Calculations on K2O6SnTa in Fm-3m with SCAN+rVV10 yield a volume of 13.1 A^3/atom.

With rVV10, we obtain for HfSe6Sn2 in C2/m a softest optical mode frequency at q = 0 (negative if unstable) of 23.88 cm⁻¹.

With r2SCAN meta-GGA, we obtain for ordered Mg0.6Cd0.4O in C2/m a volume of 10.9 A^3/atom.

With r2SCAN+D3(BJ), we obtain for Al4GeO8 in C2/m (remark: doubtful: it includes the strain energy of another functional's geometry) an enthalpy of formation of -2.99 eV/atom.

Calculations on orthorhombic CdP2 (uniaxial strain ε = -0.5% along [010]) with r2SCAN meta-GGA yield a calculated VBM–CBM gap of 1.61 eV. When unstrained CdP2 (P43212) is measured, the band gap is 2.02 eV (single crystal, 293 K).

Calculations on MgCdZn2S4 in Cm with optPBE-vdW yield a volume of 22.5 A^3/atom.

Calculations on S4SnTe in P2/m with PBE0 yield a calculated VBM–CBM gap of 1.98 eV.

Calculations on InO4P in C222_1 with DFT (PBEsol) yield a reciprocal of the direction-averaged inverse hole effective mass of 3.333 mₑ, a Voigt–Reuss–Hill shear modulus of 9.09 GPa, a modulus of elasticity (Hill average) of 19.91 GPa, an energy relative to the I41/amd phase of 53.13 meV per atom and a ν_VRH of 0.096.

Calculations on ordered GaSe0.5S0.5 in R3m (uniaxial strain ε = +0.5% along [1-100]) with r2SCAN+D3(BJ) yield an a of 3.681 Å, a c of 47.32 Å, a density of 4.508 g/cm3, a mean distance to the closest neighbouring atom of 2.391 Å, a distance from gallium to the closest atom in its first coordination shell of 2.354 Å and a longest Ga–neighbour distance in the first coordination sphere of 2.438 Å.

With HSE06 hybrid DFT, we obtain for IrO4W in Cmmm a mean density of states in a window of roughly ±0.2 eV centred on E_F of 0.114 states/eV per atom.

With HSE06 hybrid DFT, we obtain for In3Al2P4Sb in Imm2 (+0.8% uniaxial strain along [100]) a calculated VBM–CBM gap of 1.25 eV.

With optB88-vdW, we obtain for PtS2SnTe2 in P2/m (uniaxial strain ε = -2.4% along [100]) a softest optical mode frequency at q = 0 (negative if unstable) of 70.37 cm⁻¹.

With DFT (PBEsol), we obtain for Hg7Se2Te5 in R3m (remark: without LO-TO splitting) a top zone-centre optical mode of 161 cm⁻¹.

Calculations on NiPt5Fe2 in I4/mmm with EAM (force field) (remark: without LO-TO splitting) yield a top zone-centre optical mode of 221 cm⁻¹.

Calculations on Ga2GeO6Zn in P-3m1 with HISS yield a calculated VBM–CBM gap of 2.12 eV.

Calculations on Ga6InP7 in R3m with DFT (PBEsol) (remark: without LO-TO splitting) yield a top zone-centre optical mode of 385 cm⁻¹.

With PBE0-1/3, we obtain for B2GeO3S3Zr in P1 (remark: without LO-TO splitting) a top zone-centre optical mode of 1352 cm⁻¹.

With DFT-LDA, we obtain for Al2Co2Si in P-3m1 (uniaxial strain ε = +2% along [0001]) a volume of 12.5 A^3/atom.

With mBJ, we obtain for Ca6Se3Te2 in C2/m a calculated smallest direct gap of 0.815 eV.

Calculations on AlB2InN4 in Pm with HSE06 hybrid DFT yield a calculated VBM–CBM gap of 3.50 eV.

Calculations on Al3Ga2Mg3Pd in P-62m with SevenNet-0 (machine-learned potential) yield a softest optical mode frequency at q = 0 (negative if unstable) of 80.62 cm⁻¹.

With WC, we obtain for PdSi2 in I4/mcm a calculated VBM–CBM gap of 0.00 eV.

Calculations on AgAu4Cu3Sc4 in I4mm with PET-MAD-S 1.6 (machine-learned potential) yield a transverse wave speed c_T in a polycrystalline solid of 2.037 km/s and a Debye temperature (elastic) of 263.2 K.

Calculations on CrTa3 in P4/mmm (-2% isotropic strain within the (100) plane) with r2SCAN meta-GGA yield a c of 6.467 Å, a density of 15.29 g/cm3, a mean distance to the closest neighbouring atom of 2.723 Å, a distance from chromium to the closest atom in its first coordination shell of 2.684 Å, a longest Cr–neighbour distance in the first coordination sphere of 2.684 Å and a lattice strain Δd/d_0 of the (100) planes of 2.468 %.